{"formula": "Cu2MnN2", "sg": "P-3m1", "xc": "SevenNet-l3i5 (machine-learned potential)", "remark": "doubtful: it relaxed to a cell whose proportions differ from the given one's by over 8%; without LO-TO splitting", "highest optical phonon frequency at Γ [cm⁻¹]": 506}
{"formula": "K2LaAlTe4", "sg": "C2/m", "xc": "DFT (PBEsol)", "remark": "without LO-TO splitting", "highest optical phonon frequency at Γ [cm⁻¹]": 244}
{"formula": "LaV2BiO6", "sg": "R32", "xc": "CHGNet 0.3.0 (machine-learned potential)", "remark": "without LO-TO splitting", "highest optical phonon frequency at Γ [cm⁻¹]": 689}
{"formula": "Ba3HfTi2O9", "sg": "Pmm2", "xc": "MACE-MPA-0 (machine-learned potential)", "remark": "without LO-TO splitting", "highest optical phonon frequency at Γ [cm⁻¹]": 731}
{"formula": "Bi2FeAlO6", "sg": "R3", "xc": "MACE-MPA-0 (machine-learned potential)", "remark": "without LO-TO splitting", "highest optical phonon frequency at Γ [cm⁻¹]": 616}
{"formula": "Hf2ZrS6", "sg": "C2/m", "case": "-4.5% biaxial strain in the (001) plane", "xc": "PBE+D3(BJ)", "remark": "without LO-TO splitting", "highest optical phonon frequency at Γ [cm⁻¹]": 349}
{"formula": "Ta3NbAl4", "sg": "I4/mmm", "xc": "SevenNet-l3i5 (machine-learned potential)", "remark": "without LO-TO splitting", "highest optical phonon frequency at Γ [cm⁻¹]": 321}
{"formula": "GaSbSeTe2", "case": "isolated sheet", "xc": "DFT (PBEsol)", "remark": "without LO-TO splitting", "highest optical phonon frequency at Γ [cm⁻¹]": 197}
{"formula": "Se3Cl2", "sg": "P21/c", "xc": "SevenNet-l3i5+D3(BJ) (machine-learned potential)", "remark": "without LO-TO splitting", "highest optical phonon frequency at Γ [cm⁻¹]": 292}
{"formula": "InGa2N3", "sg": "I-4m2", "case": "+1% biaxial strain in the (001) plane", "xc": "GFN1-xTB (tight binding)", "remark": "without LO-TO splitting", "highest optical phonon frequency at Γ [cm⁻¹]": 465}
{"formula": "SiGe", "sg": "P3m1", "case": "-1% uniaxial strain along [1-100]", "xc": "Tersoff (force field)", "remark": "without LO-TO splitting", "highest optical phonon frequency at Γ [cm⁻¹]": 504, "lab value": "Si0.5Ge0.5 (diamond-type random alloy, Fd-3m): highest zone-centre phonon 490 cm⁻¹ (film, 300 K, Raman scattering)"}
{"formula": "wurtzite aluminum antimonide", "xc": "DFT (PBE)", "remark": "without LO-TO splitting", "highest optical phonon frequency at Γ [cm⁻¹]": 312, "lab value": "AlSb (F-43m): highest zone-centre phonon 319 cm⁻¹ (infrared reststrahlen reflectivity)"}
{"formula": "zinc blende aluminum phosphide", "case": "+3.6% uniaxial strain along [110], other dimensions held", "xc": "r2SCAN meta-GGA", "remark": "without LO-TO splitting", "highest optical phonon frequency at Γ [cm⁻¹]": 428, "lab value": "unstrained AlP (F-43m): zone-centre TO phonon 54.6 meV (300 K)"}
{"formula": "trigonal Te", "sg": "P3121", "xc": "PBE+D3", "remark": "without LO-TO splitting", "highest optical phonon frequency at Γ [cm⁻¹]": 128, "lab value": "highest zone-centre phonon 140 cm⁻¹ (trigonal, 300 K, Raman scattering)"}
{"formula": "double perovskite Cs2CuBiCl6", "sg": "Fm-3m", "case": "at 8 GPa", "xc": "PBE+D3", "remark": "without LO-TO splitting", "highest optical phonon frequency at Γ [cm⁻¹]": 346}
{"formula": "Cs4SnPCl3", "sg": "P-6m2", "xc": "PET-MAD-S 1.6 (machine-learned potential)", "remark": "without LO-TO splitting", "highest optical phonon frequency at Γ [cm⁻¹]": 382}